DFT results

Compound, Space group, experiment, Method, Remark, Result
Sn2MnZnO6, No. 146, -, r2SCAN+U, -, maximum magnetic moment on an individual atom 4.20 μ_B; saturation magnetisation μ_0M_s 0.00 T; ferromagnetic stabilization energy relative to the lowest competing magnetic order -1 meV per magnetic atom
W2Nb3Ge3, No. 12, -, r²SCAN, -, volume 16 Å3/atom
KI (potassium iodide), No. 141, "KI (Fm-3m): cohesive energy = 527 kJ/mol, or 2.73 eV per atom (heats of formation); KI (cubic, Fm-3m): density = 3.13 g/cm³ (specific gravity)", PBE, -, density 2.75 g cm⁻³; formation energy with respect to competing phases 124 meV atom⁻¹; E_coh per atom 2.47 eV/atom
Eu2Li2KH6, No. 139, -, r²SCAN, -, density 3.98 g cm⁻³; formation energy with respect to competing phases 88 meV atom⁻¹; E_coh per atom 2.50 eV/atom; Fermi-level density of states 0.31 per eV per atom
TbAl3(BO3)4 (terbium aluminum borate), No. 155, -, PBE, -, ΔE_f -2.8 eV/atom
La2CsI5, No. 127, -, r2SCAN+rVV10, -, net magnetic moment μ 0.0 Bohr magnetons per atom
EuFeC2, Amm2, -, r²SCAN, -, volume 14 Å3/atom
HgAg2O2, No. 96, -, r²SCAN, -, net magnetic moment μ 0.0 Bohr magnetons per atom
KAgC2O5, P-1, -, r2SCANh, -, calculated band-gap energy 3.8 eV
Cs2Ag2CrS4, P42/mcm, -, r2SCAN+rVV10, the magnetic order is undecided, maximum magnetic moment on an individual atom 1.91 μ_B; saturation magnetisation μ_0M_s 0.10 T; ferromagnetic stabilization energy relative to the lowest competing magnetic order 1 meV per magnetic atom
Cs2HgGeO4, C2, -, r2SCAN+rVV10, -, volume 19 Å3/atom
V4MnO5, No. 12, -, r2SCAN+U, -, ferromagnetic stabilization energy relative to the lowest competing magnetic order -331 meV per magnetic atom
titanium dioxide-II, No. 60, "TiO2 (rutile, P42/mnm): formation enthalpy = -930 kJ/mol, or -3.2 eV/atom", r2SCANh, -, ΔE_f -3.4 eV/atom
Bi2Ba2O7, No. 74, -, r²SCAN, -, volume 16 Å3/atom
Ca3SbP, Pm-3m, -, r2SCAN+rVV10, -, density 2.95 g cm⁻³; formation energy with respect to competing phases 123 meV atom⁻¹; E_coh per atom 3.76 eV/atom
goethite (iron oxyhydroxide), -, -, r2SCAN+U+V (U and V by linear response), -, fundamental gap from Hubbard-corrected r2SCAN (r2SCAN+U+V) 3.57 eV
NaTl2Bi, P4/mmm, -, PBEsol, -, volume 28 Å3/atom
Ni3S2, P-421m, -, r²SCAN, the magnetic order is undecided, net magnetic moment μ 0.1 Bohr magnetons per atom
FeF4 (iron tetrafluoride), No. 109, -, HSE06, -, volume 13 Å3/atom
Ru2BeSi, Fm-3m, -, r²SCAN, -, density 8.63 g cm⁻³; E_coh per atom 5.83 eV/atom; Fermi-level density of states 0.63 per eV per atom
SbSeI (antimony selenoiodide), No. 62, "formation enthalpy = -77.31 kJ/mol (powder, 298 K, electromotive force)", r²SCAN, -, ΔE_f -0.4 eV/atom
Ca2N3, No. 166, -, PBE, -, density 2.52 g cm⁻³; formation energy with respect to competing phases 5 meV atom⁻¹; E_coh per atom 4.51 eV/atom; Fermi-level density of states 0.46 per eV per atom
AlOCl (aluminum oxychloride), No. 59, -, r2SCAN+rVV10, -, B_0 54 GPa
Pd7As2Te2, Imm2, -, r²SCAN, -, ΔE_f -0.3 eV/atom